DFT results

Formula & Space group & Case & Theory & Remark & Result & experiment \\
\hline
Ti5Sn3 & #193 & - & r²SCAN & - & energy cost of the most favourable interchange of two atoms of different species 2.23 eV & - \\
NaLaMgWO6 & C2/m & - & HSE & - & computed direct band gap 4.69 eV; computed energy gap including spin-orbit interaction 4.58 eV & - \\
Y5Zr3N8 & R-3m & - & DFT-LDA & - & mass density 6.68 g cm⁻³; energy above the lowest-energy combination of other phases 2 meV per atom; DOS at EF 0.21 per eV per atom & - \\
LaRu2Si2N & #139 & - & r²SCAN & - & computed Eg 0.00 eV & - \\
Bi2Al4O9 & #55 & start: r²SCAN & G0W0@r2SCAN & - & minimum direct gap from r²SCAN-based G₀W₀ 4.87 eV; Eg,dir − Eg (G0W0 on r2SCAN) 0.00 eV & - \\
CrRuP & #62 & - & HSE & - & computed Eg 0.31 eV & - \\
Sr2Ga6O11 & #58 & (011) face & r²SCAN & may be polar & surface energy γ 1.44 J/m2 & - \\
Ag2Al2TeSe3 & #5 & (101) face & the study of adsorption in HSE06+D4 (starting from r2SCAN+rVV10's structures) & at this coverage & HSE06-D4 Ead of O 0.80 eV; oxygen adsorption energy minus sulfur adsorption energy using HSE06 with the D4 dispersion correction 0.784 eV & - \\
MnPd7Ge2 & #139 & - & r²SCAN & - & V/N 15.8 A^3/atom & - \\
CsMo3S3 & P63/m & - & r²SCAN & - & V/N 24.3 A^3/atom & - \\
MgCo6P4 & P-6m2 & - & r²SCAN & - & ΔEf -0.54 eV atom⁻¹ & - \\
Co10Ge3O16 & #166 & - & r2SCAN+U & - & V/N 10.2 A^3/atom & volume = 10.18 Å³/atom (295 K, diffraction) \\